{"formula": "PbSn3Se4", "sg": "Cmmm, No. 65", "xc": "DFT (r2SCAN)", "volume [Å3/atom]": 27.8}
{"formula": "ordered Zn2Ta0.5Nb0.5N3", "sg": "Cm, No. 8", "xc": "DFT-PBEsol", "B0 [GPa]": 156}
{"formula": "Ni8Sn", "sg": "I4/mmm, No. 139", "case": "under biaxial strain of -3% in the (001) plane", "xc": "DFT (r2SCAN)", "calculated Eg [eV]": 0.00}
{"formula": "AgCuCdSiS4", "sg": "I-4, No. 82", "xc": "MACE-MPA-0 (machine-learned potential)", "isotropic shear modulus μ (Hill approximation) [GPa]": 19.76, "Hill-averaged Young's modulus [GPa]": 53.47, "C11 [GPa]": 83.92, "C12 [GPa]": 57.28, "C13 [GPa]": 50.19, "C33 [GPa]": 68.52}
{"formula": "Mg3TiAg4", "sg": "P4/mmm, No. 123", "xc": "DFT-PBEsol", "electronic density of states near the Fermi level (within about 0.2 eV) [states/eV per atom]": 0.614}
{"formula": "LaGaZn", "sg": "C2/m, No. 12", "case": "at the lattice parameters of LaGaAl", "xc": "r2SCAN+D4+SOC", "calculated Eg [eV]": 0.00}
{"formula": "TaSc2Ru3", "sg": "P4/mmm", "case": "on the lattice of TaTi2Ru3", "xc": "hybrid DFT (HSE06)", "frequency of the lowest Γ-point optical mode (negative values denote imaginary frequencies) [cm⁻¹]": 102.9}
{"formula": "In2PdNi", "sg": "P4/mmm", "xc": "PET-OMat-S (machine-learned potential)", "isotropic shear modulus μ (Hill approximation) [GPa]": 33.60, "Hill-averaged Young's modulus [GPa]": 91.44, "C11 [GPa]": 166.8, "C12 [GPa]": 63.15, "C13 [GPa]": 98.17, "C33 [GPa]": 133.1}
{"formula": "GaBP2", "sg": "Pmc21", "xc": "DFT-PBEsol", "volume [Å3/atom]": 15.4}
{"formula": "Li2HgBr4", "sg": "P-42m, No. 111", "xc": "r2SCAN+D3(BJ)-ATM", "volume [Å3/atom]": 28.3}
{"formula": "SrMg3SnN4", "sg": "Cm, No. 8", "xc": "SevenNet-0 (machine-learned potential)", "volume [Å3/atom]": 14.6}
{"formula": "Mg3HgS2Se2", "sg": "Pmm2", "xc": "PET-OMAD-S (machine-learned potential)", "volume [Å3/atom]": 24.9}
{"formula": "Fr2LiTl3Cl6", "sg": "Amm2, No. 38", "xc": "r2SCAN+rVV10", "volume [Å3/atom]": 35.5}
{"formula": "silver gallium selenide", "sg": "R-3m, No. 166", "xc": "DFT-PBEsol", "remark": "without LO-TO splitting", "maximum zone-center phonon frequency (no LO-TO splitting) [cm⁻¹]": 196, "observed": "AgGaSe2 (I-42d): highest zone-centre phonon = 252.1 cm⁻¹ (polarised infrared spectroscopy)"}
{"formula": "Hf2SnS5Se", "sg": "P3m1, No. 156", "xc": "r2SCAN+D3(BJ)", "remark": "without LO-TO splitting", "maximum zone-center phonon frequency (no LO-TO splitting) [cm⁻¹]": 359}
{"formula": "Ti4NbCo3", "sg": "P4/mmm, No. 123", "xc": "DFT-PBEsol", "transverse acoustic velocity vT in polycrystalline form [km/s]": 2.274, "elastic-constant Debye temperature TD [K]": 319.2}